BiSbS3, freestanding sheet, +1.5% uniaxial strain in its plane, at right angles to a shortest lattice vector
functional: DFT (PBEsol)
energy difference ΔE with respect to the unstrained lattice: 1.289 meV atom⁻¹
in-plane uniaxial stress (+ tensile, − compressive): 1.066 N/m

SrRuS3 (Pm-3m)
functional: MS2
net magnetization: 0.5 μB/atom

Sr2WO5 (Pnma)
functional: revTPSS
calculated energy band gap: 2.8 eV
experiment: Sr2WO5 (Pna21): band gap = 4.0 eV (powder, UV-vis diffuse reflectance)

FeAs (Pnma), on the lattice of FeP
functional: DFT (PBEsol)
average nearest-neighbour interatomic distance: 2.206 Å
average distance from the As site to its 8 nearest neighbors: 2.350 Å

Mg6AlSn (P-6m2), +2.25% biaxial strain in the (11-20) plane, other dimensions held
functional: DFT (PBE)
average DOS within approximately ±0.2 eV of the Fermi level: 0.395 states/eV per atom
energy difference ΔE with respect to the unstrained lattice: 6.451 meV atom⁻¹
direction-averaged in-plane stress σip (positive for tension): 1.966 GPa

NaS (Fm-3m)
functional: DFT (PBEsol)
density ρ: 2.091 g cm⁻³
average nearest-neighbour interatomic distance: 2.796 Å
unit-cell parameter a: 5.592 Å
minimum nearest-neighbour distance for Na: 2.796 Å
experiment: NaS (α, Na2O2 type, P-62m): density = 2.01 g/cm³

ordered Na0.75Li0.25Br0.25Cl0.75 (Imm2)
functional: DFT (PBE)
energy relative to the ordered R3m structure: 1.325 meV atom⁻¹

ScGe2TaO6 (Fm-3m), at 8 GPa
functional: DFT (PBE)
unit-cell parameter a: 7.926 Å
density ρ: 6.232 g cm⁻³
average nearest-neighbour interatomic distance: 2.126 Å
minimum first-shell distance around Ta: 1.949 Å
distance from Ta to its farthest first-shell neighbor: 1.949 Å
volume change: -4.403 %

TiTaW2N4 (P3m1)
functional: PET-OMAD-S (machine-learned potential)
formation energy per atom: -0.7 eV/atom

LiCo2 (P6_3/mmc), spins ferromagnetic
functional: r2SCAN meta-GGA
remark: doubtful: it includes the strain energy of another functional's geometry
formation energy per atom: 0.2 eV/atom

ordered AuCl0.6Br0.4 (Immm)
functional: WC
average DOS within approximately ±0.2 eV of the Fermi level: 0.211 states/eV per atom

Sb2Se2Te, sheet, -3% biaxial strain in its plane
functional: SevenNet-0 (machine-learned potential)
energy difference ΔE with respect to the unstrained lattice: 9.208 meV atom⁻¹
average in-plane stress (tensile positive): -1.662 N/m

Au2Pd2SnSb (Pmm2)
functional: DFT (PBE)
formation energy per atom: 0.0 eV/atom

K2EuSb5 (Cmc21)
functional: PBE+U
volume: 36 Å3/atom

ordered AlP0.25As0.5Sb0.25 (R3m)
functional: DFT-LDA
volume: 23 Å3/atom

Li8SiO6 (P63cm), +1.5% shear strain between [11-20] and [1-100]
functional: PBE+D3(BJ)
calculated energy band gap: 4.7 eV